DFT results

We ran PET-MAD-S 1.6 (machine-learned potential) on MgCN2 (space group P63/mmc) (+0.75% shear strain between [1-100] and [11-20]) and found that its energy difference ΔE with respect to the unstrained lattice is 0.093 meV/atom and its shearing stress is 0.387 GPa.
When Ni2Cl5F3 (space group Cm) is calculated with r²SCAN (remark: not the ground state; doubtful; without LO-TO splitting), the maximum zone-center phonon frequency (no LO-TO splitting) is 590 1/cm.
We ran HLE17 on Sr2CoZnO2Se2 (space group P3m1) (remark: not the ground state) and found that its maximum spin magnetic moment on a single atom is 2.431 μ_B.
We ran MACE-MPA-0 (machine-learned potential) on GdCuO₂ (space group P6₃/mmc, No. 194) ((0001) biaxial strain, ε = -2%) and found that its minimum optical phonon frequency ω_min at the Γ point (imaginary modes negative) is 32.17 1/cm.
We ran GGA-PBEsol on Cs₂Ag₂TiS₄ (space group C222, No. 21) and found that its static dielectric constant κ is 9.7.
When Ir₄Bi₃SbP₄ (space group P1, No. 1) is calculated with r²SCAN, the V/N is 19.6 Å3/atom.
When SrIn2I4 (space group C2/m) (at 1 GPa) is calculated with r²SCAN+SOC, the theoretical E_g^dir is 2.614 eV.
We ran HSE on Pt₆In₂N (space group Fm-3m, No. 225) (remark: without LO-TO splitting) and found that its maximum zone-center phonon frequency (no LO-TO splitting) is 387 1/cm.
We ran WC on ScRhNiCu (space group F-43m, No. 216) and found that its mean Fermi velocity ⟨v_F⟩ is 3.085 10⁵ m/s.
We ran r²SCAN on GaAlN₂ (space group Pmmn, No. 59) (pressurized to 4 GPa) and found that its minimum optical phonon frequency ω_min at the Γ point (imaginary modes negative) is 167.7 1/cm, its average lattice thermal conductivity at 300 K is 23.23 W m⁻¹ K⁻¹ and its orientation-averaged phonon thermal conductivity at 300 K for isotopically pure material is 23.41 W m⁻¹ K⁻¹.
We ran r²SCAN on BiScO₃ (bismuth scandate) (space group R3c, No. 161) and found that its mass density is 7.260 g/cm^3, its mean NN distance is 2.106 Å, its unit-cell edge length a is 5.759 Å, its unit cell dimension c is 14.42 Å and its average distance from Sc to its 6 nearest neighbors is 2.129 Å.
We ran rVV10 on Y₂ZnPd₃ (space group R-3m, No. 166) and found that its electronic DOS in a window of about ±0.2 eV centered on the Fermi energy is 0.529 states/eV per atom.
We ran TASK on Zn2HfO4 (space group Imma) and found that its theoretical E_g^dir is 4.144 eV.
When PtSiP₂ (space group P-4m2, No. 115) is calculated with RPA@r²SCAN, the formation energy per atom is -0.27 eV atom⁻¹.
We ran GGA-PBEsol on BaPdSi₂ (space group R-3m, No. 166) and found that its Debye temperature (elastic) is 271.3 K.
We ran LDA on ScAlPAs (space group R3m, No. 160) ((11-20) biaxial strain, ε = -0.5%) and found that its V/N is 23.4 Å3/atom.
We ran GGA-PBEsol on AgF₃ (silver trifluoride) (space group P6₃22, No. 182) and found that its V/N is 13.6 Å3/atom.
When Ta₃TiRh₂ (space group P4mm, No. 99) is calculated with GGA-PBEsol, the theoretical bandgap is 0.00 eV.
When AgAuBi₂O₄ (space group C2/m, No. 12) is calculated with SevenNet-0 (machine-learned potential), the V/N is 18.7 Å3/atom.
We ran PET-OMat-S (machine-learned potential) on LuRu2RhB2 (space group Cmmm) and found that its formation energy per atom is -0.56 eV atom⁻¹.
We ran GGA-PBEsol on Sc₂RhNi (space group P4/mmm, No. 123) and found that its electronic DOS in a window of about ±0.2 eV centered on the Fermi energy is 0.502 states/eV per atom, its mean Fermi velocity ⟨v_F⟩ is 4.963 10⁵ m/s, its shear modulus (VRH average) is 51.86 GPa, its VRH Young's modulus is 137.9 GPa, its elastic modulus C11 is 202.2 GPa and its elastic modulus C12 is 94.62 GPa.
When Ca2HfSe4 (space group I4/mmm) is calculated with HSE, the theoretical bandgap is 0.53 eV.
When HfAuCu₄ (space group F-43m, No. 216) is calculated with PET-OMat-S (machine-learned potential) (remark: without LO-TO splitting), the maximum zone-center phonon frequency (no LO-TO splitting) is 335 1/cm.
When MgGa₂HfO₆ (space group R3, No. 146) ([11-20] axis strained uniaxially by +1.2%) is calculated with r²SCANh+SOC, the theoretical bandgap is 5.22 eV.
We ran r²SCAN on MgBi₂S₆ (space group C2/m, No. 12) and found that its minimum optical phonon frequency ω_min at the Γ point (imaginary modes negative) is 25.18 1/cm.
When MgCdGa₄O₈ (space group F-43m, No. 216) (keeping the MgCdIn₄O₈ lattice) is calculated with r²SCAN, the theoretical bandgap is 1.78 eV.
When Sr2Ir2GaSi (space group P4mm) is calculated with PET-OMAD-S (machine-learned potential), the minimum optical phonon frequency ω_min at the Γ point (imaginary modes negative) is 96.85 1/cm.
When GaAl₂N₃ (space group I-4m2, No. 119) ((001) plane strained biaxially by -3%, remaining dimensions unchanged) is calculated with PET-OMat-S+D3(BJ) (machine-learned potential), the energy difference ΔE with respect to the unstrained lattice is 27.88 meV/atom and the mean biaxial stress (tension positive) is -14.71 GPa.
When Hf₆MoWCo₄ (space group I4/mmm, No. 139) is calculated with PET-OMat-S (machine-learned potential), the shear modulus (VRH average) is 57.71 GPa, the VRH Young's modulus is 154.4 GPa, the elastic modulus C11 is 254.7 GPa, the elastic modulus C12 is 130.6 GPa, the elastic modulus C13 is 105.2 GPa and the elastic modulus C33 is 237.6 GPa.
We ran r²SCAN on Li₃NbO₄ (lithium orthoniobate) (space group I4/mmm, No. 139) ((110) biaxial strain, ε = -1.5%) and found that its lattice strain Δd/d_0 of the (110) planes is 0.729 %.
When GaAl2B2N5 (space group Cm) is calculated with HSE, the theoretical bandgap is 4.30 eV.
Measurements on Sn (I41/amd) find a volume of 27.06 Å³/atom (298 K, diffraction). We ran WC on hexagonal close-packed tin and found that its V/N is 26.4 Å3/atom.